Calculated properties

Ba2 Cu3 Eu1 Mg3 (Amm2, #38) by DFT (PBE) => heat of formation -0.08 eV/atom
calcium dioxide (Pa-3, #205) by G0W0@r²SCAN, before the exciton => calculated G0W0 band gap without excitonic effects 7.03 eV
Ba2 O4 Re1 (I4/mmm, #139) by r2SCAN meta-GGA => maximum local magnetic moment 1.23 μ_B, saturation magnetization 0.00 T, ferromagnetic stabilization energy relative to the lowest competing magnetic order -370 meV per magnetic atom
MgV2Rh5Pd4 (Pmm2) by r2SCAN meta-GGA => volume per atom 14.1 Å³ per atom
NiCoMnF6 (P-31c) by r²SCAN+U => total magnetic moment per atom 0.67 Bohr magnetons per atom
In2 O8 Te1 Ti1 (P2, #3) by r2SCAN meta-GGA => volume per atom 11.7 Å³ per atom
Ge1 Mn1 O4 (I41md, #109), start: HSE06 by spin-polarised G0W0@HSE06 => E(lowest unoccupied d) − E_CBM (G₀W₀/HSE06) 0.00 eV
F6 Li1 Mn2 (C2, #5) by r²SCAN+U => volume per atom 11.3 Å³ per atom
Ru7 Sc4 Si6 (Im-3m, #229) by r2SCAN meta-GGA => heat of formation -0.78 eV/atom
BaAl2O(BO3)2 (R32) by r2SCAN meta-GGA => clamped-ion permittivity ε∞ computed with the r2SCAN functional 2.40; vs measured: electronic permittivity = 2.3 (along c, square of the refractive index at the longest measured wavelength)
Sc2 Tl1 (P63/mmc, #194) by r2SCAN meta-GGA => total magnetic moment per atom 0.33 Bohr magnetons per atom
Al1 Cr1 F5 (C2/m, #12) by r²SCAN+U => volume per atom 13.2 Å³ per atom